Calculated properties

When CoS (cobalt(II) sulfide) [P6₃/mmc, no. 194] is calculated with PBEsol, the average DOS within approximately ±0.4 eV of the Fermi level is 0.942 states/eV per atom.
We ran HSE06 on beta-beryllium oxide (+3% (100) biaxial strain) and found that its volume per atom is 7.4 Å³ per atom. Measurements on unstrained BeO (P42/mnm) find a volume of 6.97 Å³/atom (diffraction).
When andalusite (Al₂SiO₅) is calculated with LAK, the median optical excitation energy is 14.33 eV.
When ScInSe₂ [P3̄m1, no. 164] is calculated with SG4 (remark: without LO-TO splitting), the maximum zone-center phonon frequency (no LO-TO splitting) is 279 cm^-1.
When InAl₃Te₄ [P6₃mc, no. 186] is calculated with B1WC, the calculated direct gap Eg,dir is 2.007 eV and the median optical excitation energy is 4.787 eV.
When Ti₃Te₄ [C2/m, no. 12] (under an applied pressure of 1.5 GPa) is calculated with GAM, the calculated energy band gap is 0.00 eV.
We ran rVV10 on C₂₀H₁₉NO₄ [P1̄, no. 2] (remark: doubtful) and found that its hole effective mass (harmonic mean over directions) is 4.681 m_0.
We ran PBEsol on ZrTaV₂GeSi [Pm, no. 6] and found that its calculated energy band gap is 0.00 eV.